Computed values

| compound | method | ΔE_f [eV atom⁻¹] | lab value |
|---|---|---|---|
| Cu3Au-type PtCu3 | r2SCANh | -0.2 | formation enthalpy = -43.2 kJ/mol, or -0.112 eV per atom |